1. L12 Pd3La (#221): GGA-PBEsol (remark: doubtful) near-Fermi-level density of states (DOS, window half-width ≈ 0.2 eV) 0.241 states/eV per atom, Fermi velocity averaged over the Fermi surface 7.402 10⁵ m/s
2. Ga4N2PAs (#6): PBEsol+D3(BJ) near-Fermi-level density of states (DOS, window half-width ≈ 0.2 eV) 0.107 states/eV per atom
3. Heusler MnCo2Si (#225): LDA (remark: doubtful) near-Fermi-level density of states (DOS, window half-width ≈ 0.2 eV) 0.421 states/eV per atom, spin polarization near the Fermi level 41.01 %
4. Hf5CN4 (#166): WC near-Fermi-level density of states (DOS, window half-width ≈ 0.2 eV) 0.293 states/eV per atom
5. Ga4InPSb4 (#160), biaxially strained by +3% in the (10-10) plane, cell otherwise fixed: vdW-DF-cx near-Fermi-level density of states (DOS, window half-width ≈ 0.2 eV) 0.075 states/eV per atom
6. NiCo2Ir (#156): GGA-PBE near-Fermi-level density of states (DOS, window half-width ≈ 0.2 eV) 1.305 states/eV per atom, spin polarization near the Fermi level -24.84 %, maximum local spin moment 1.743 μ_B
7. Ti5C2N3 (I4/mmm): GGA-PBEsol near-Fermi-level density of states (DOS, window half-width ≈ 0.2 eV) 0.333 states/eV per atom
8. Al3In3Au2Co2 (#6): LDA (remark: doubtful) near-Fermi-level density of states (DOS, window half-width ≈ 0.2 eV) 0.350 states/eV per atom
9. FeRu (#65): LDA near-Fermi-level density of states (DOS, window half-width ≈ 0.2 eV) 1.363 states/eV per atom, Fermi velocity averaged over the Fermi surface 3.736 10⁵ m/s, spin polarization near the Fermi level -11.39 %, maximum local spin moment 2.259 μ_B
10. Au7Cu3 (C2): revPBE near-Fermi-level density of states (DOS, window half-width ≈ 0.2 eV) 0.318 states/eV per atom
11. Zn3Mn2VTi2 (#38), under biaxial strain of +1% in the (001) plane: GGA-PBEsol (remark: doubtful) near-Fermi-level density of states (DOS, window half-width ≈ 0.2 eV) 0.746 states/eV per atom, spin polarization near the Fermi level 20.20 %, maximum local spin moment 2.247 μ_B, E_strained − E_unstrained 0.691 meV per atom, average in-plane stress (tensile positive) 0.915 GPa
12. VTiC2 (#166): GGA-PBE near-Fermi-level density of states (DOS, window half-width ≈ 0.2 eV) 0.423 states/eV per atom, Fermi velocity averaged over the Fermi surface 4.039 10⁵ m/s
13. Sr3RbAsSe2 (#123): vdW-DF-cx near-Fermi-level density of states (DOS, window half-width ≈ 0.2 eV) 0.195 states/eV per atom, VRH shear modulus G 18.18 GPa, isotropic Young's modulus in the Voigt–Reuss–Hill (VRH) scheme 46.33 GPa, elastic constant C11 79.73 GPa, elastic constant C12 5.41 GPa, elastic constant C13 9.38 GPa
14. NbHf2CN2 (#107), using the Hf2ZrCN2 cell parameters: SCAN near-Fermi-level density of states (DOS, window half-width ≈ 0.2 eV) 0.299 states/eV per atom
15. MoGeSi (I4mm): PW91 near-Fermi-level density of states (DOS, window half-width ≈ 0.2 eV) 0.140 states/eV per atom
16. Pb2BiAsS6 (C2/m): LDA near-Fermi-level density of states (DOS, window half-width ≈ 0.2 eV) 0.613 states/eV per atom
17. α-Ta2C (P-3m1), at 10 GPa: GGA-PBEsol near-Fermi-level density of states (DOS, window half-width ≈ 0.2 eV) 0.233 states/eV per atom
18. ordered PbTe0.5S0.5 (#69), at a pressure of 4 GPa: optB86b-vdW near-Fermi-level density of states (DOS, window half-width ≈ 0.2 eV) 0.312 states/eV per atom
19. CdAu2Pt4Li (#47): GGA-PBE near-Fermi-level density of states (DOS, window half-width ≈ 0.2 eV) 0.481 states/eV per atom
20. MoCsF3 (#221): LDA near-Fermi-level density of states (DOS, window half-width ≈ 0.2 eV) 0.510 states/eV per atom, spin polarization near the Fermi level -55.57 %, maximum local spin moment 1.561 μ_B
21. Au2Mn (#139): GGA-PBE near-Fermi-level density of states (DOS, window half-width ≈ 0.2 eV) 0.328 states/eV per atom, Fermi velocity averaged over the Fermi surface 7.977 10⁵ m/s, spin polarization near the Fermi level -4.16 %, maximum local spin moment 3.799 μ_B [observed: ordered moment 3.6 μB (powder, for Mn, 0 K, neutron diffraction)]
22. Zr4BNS2 (#164): GGA-PBE (remark: doubtful) near-Fermi-level density of states (DOS, window half-width ≈ 0.2 eV) 0.151 states/eV per atom
23. Ni2BaAs2 (#12), under biaxial strain of +1.6% in the (001) plane: GGA-PBEsol near-Fermi-level density of states (DOS, window half-width ≈ 0.2 eV) 0.714 states/eV per atom, E_strained − E_unstrained 4.140 meV per atom, average in-plane stress (tensile positive) 2.095 GPa
24. OsZnSrO4 (#107): revPBE near-Fermi-level density of states (DOS, window half-width ≈ 0.2 eV) 0.426 states/eV per atom
25. MnP-type NiSi (Pnma), +1.2% biaxial strain in the (001) plane: GGA-PBE near-Fermi-level density of states (DOS, window half-width ≈ 0.2 eV) 0.246 states/eV per atom
26. ordered Ca0.75Sr0.25 (#194): PBE+D3 (remark: doubtful) near-Fermi-level density of states (DOS, window half-width ≈ 0.2 eV) 1.078 states/eV per atom
27. cubic perovskite FeCaO3 (#221): r²SCAN near-Fermi-level density of states (DOS, window half-width ≈ 0.2 eV) 0.178 states/eV per atom, spin polarization near the Fermi level -11.65 %, maximum local spin moment 3.161 μ_B [observed: FeCaO3 (Pnma): ordered moment 3.5 μB (for Fe, the larger of two Fe moments, in a spiral model, at 15 K, by neutron diffraction, on a powder)]
28. L12 Pt3Sc, using the TiPt3 cell parameters: GGA-PBEsol near-Fermi-level density of states (DOS, window half-width ≈ 0.2 eV) 0.637 states/eV per atom, Fermi velocity averaged over the Fermi surface 4.073 10⁵ m/s
29. Ni3PtSi4 (#6), under biaxial strain of -1% in the (001) plane: GGA-PBEsol near-Fermi-level density of states (DOS, window half-width ≈ 0.2 eV) 0.279 states/eV per atom, E_strained − E_unstrained 2.662 meV per atom, average in-plane stress (tensile positive) -3.252 GPa
30. MoReS3Se, sheet, -0.75% uniaxial strain along a shortest lattice vector: GGA-PBEsol near-Fermi-level density of states (DOS, window half-width ≈ 0.2 eV) 0.445 states/eV per atom, E_strained − E_unstrained 0.587 meV per atom, 2D uniaxial stress σ (positive in tension) -0.869 N/m
31. ordered Si0.5Sn0.5 (#156): WC near-Fermi-level density of states (DOS, window half-width ≈ 0.2 eV) 0.176 states/eV per atom
32. Pb2CuTlO5 (P4/mmm): GGA-PBE near-Fermi-level density of states (DOS, window half-width ≈ 0.2 eV) 0.428 states/eV per atom